Computed values

compound & symmetry & system & measured & theory & remark & result \\
\hline
MgGeTe2 & R-3m & Ga on Ge's site & - & r²SCAN+rVV10 with HSE06 band edges & further charges may be stable & zero phonon line (electron capture at charge 0) 0.34 eV; relaxation energy (electron capture at charge 0) 0.16 eV \\
pyrite-type ruthenium diselenide & - & N-on-Se substitution & - & r²SCAN with HSE06 band edges & further charges may be stable & unpaired electrons (charge +3) 0.00; unpaired electrons (charge +2) 1; unpaired electrons (charge +1) 0.00; unpaired electrons (charge -1) 0.00 \\
BiBa4SbO8 & Cmmm & neutral Sb monovacancy, Sb-rich conditions & - & r²SCAN & Another defect let the crystal relax to a form that is 3 meV per atom lower, so the crystal is unstable at 0 K, and these numbers are for the undistorted form & defect formation energy 6.32 eV \\
KCrF3 & C2/m & (021) surface, ending in 2 F over F & - & r²SCAN+U & - & outer atoms move out from slab middle (F) -0.36 Å \\
Sc8CO3N3 (10-11) & R-3m & top layer a half layer of O2N, then 4 Sc & - & r²SCAN & - & mean surface energy 2.21 J/m²; mean tensile surface stress averaged over directions -1.3 N/m \\
Al3CuP2Se2 (001) & P-4m2 & top layer a half layer of Cu, then Se, from the bulk band edges & - & HSE & - & electron affinity 3.51 eV \\
Rh5CrMg2B2 (110) & P4/mbm & top layer a half layer of Cr, then MgRh2 & - & r²SCAN & - & work function 4.21 eV \\
LaOS & Cmce & - & volume 19.43 Å³/atom (diffraction) & r²SCAN & - & volume 19.6 Å³/atom \\
Pr2BiO2 & I4/mmm & (001) surface, ending in half a plane of Bi over Pr & - & r²SCAN & - & surface energy 1.00 J/m2 \\
Zn2SiO4 & I-42d & Si vacancy & - & r²SCAN with HSE06 band edges & further charges may be stable & unpaired electrons (charge -4) 0.00 \\
K2RuCl6 (potassium hexachlororuthenate(IV)) & C2/m & (11-1) slab, top layer KCl2, then Cl, from the bulk band edges & - & r²SCAN+rVV10 & - & ionization energy 5.92 eV \\
ordered Hf0.5Zr0.5O2 & Pc & Sr-on-Hf substitution adjacent to an Al-on-Hf substitution, ordered alloy phase & - & HSE & the host may rearrange around Al_Hf–Sr_Hf(-1) & metastable transition level above valence band (-1/-2) 2.19 eV; metastable transition level below conduction band (-1/-2) 3.39 eV \\
Ga5CoSm (100) & P4/mmm & top layer a half layer of Ga, then SmCoGa2 & - & r²SCAN & - & work function 4.25 eV \\
Y6W0.25Te0.75O12 & R-3 & random substitutional alloy & - & HSE & - & calculated band gap with spin-orbit coupling 4.53 eV \\
Cu4SrAs2 (10-11) & R-3m & top layer Cu, then As & - & r²SCAN & - & work function 3.78 eV \\
FeLaSi2 (100) & Cmcm & top layer FeLaSi2, then FeLaSi2 & - & r²SCAN & - & surface energy 1.47 J/m2 \\
KBePO4 (potassium beryllium phosphate) & Pna2_1 & H at an interstitial site, in the growth regime where the defect forms most readily & - & r²SCAN with HSE06 band edges & - & formation energy with Fermi level at valence band top (charge +1) -1.37 eV; formation energy with Fermi level at valence band top (charge 0) 3.11 eV; formation energy with Fermi level at valence band top (charge -1) 6.89 eV \\
Hf3CeO8 & P-1 & - & - & r²SCAN with HSE06 band edges & only lower bounds & p type limit above valence band 1.38 eV \\
Al4CdAs4Se & R3m & Cd monovacancy & - & r²SCAN with HSE06 band edges & further charges may be stable & zero phonon line (electron capture at charge -1) 1.16 eV; relaxation energy (electron capture at charge -1) 0.42 eV; mean phonon energy (electron capture at charge -1) 26 meV; lower bound on the Huang Rhys factor (electron capture at charge -1) 16.4; classical barrier to nonradiative capture (electron capture at charge -1) 0.33 eV; emission peak if radiative (electron capture at charge -1) 0.74 eV \\
Al3Zr4C6 & P6_3/mmc & neutral C monovacancy, 2a position, fractional coordinates 0, 0, 0, carbon-rich environment & - & r²SCAN & - & defect formation energy 1.61 eV \\
wurtzite beryllia & P6_3mc & Li-on-Be substitution adjacent to a B-on-Be substitution & - & HSE & B_Be–Li_Be(-6) can rearrange into a lower defect; some electrons of B_Be–Li_Be(-6) may be the host's own; B_Be–Li_Be(-6) may not be converged; B_Be(-4) can rearrange into a lower defect; B_Be(-4) may not be converged & binding energy (positive if they attract) (Fermi level at the conduction band's bottom) -1.93 eV \\
SnGe2O6 & C2/c & (11-1) surface, ending in O over Ge, from the bulk band edges & - & r²SCAN & - & ionization energy 8.92 eV \\
AgCo2S4 & Fd-3m & Ag and Co on each other's sites, charge: 0 & - & r²SCAN & - & energy to exchange two nearby atoms 1.19 eV \\
Pd3Se (001) & Cmcm & top layer a half layer of Pd, then Pd2Se & - & r²SCAN & - & surface energy 0.86 J/m2 \\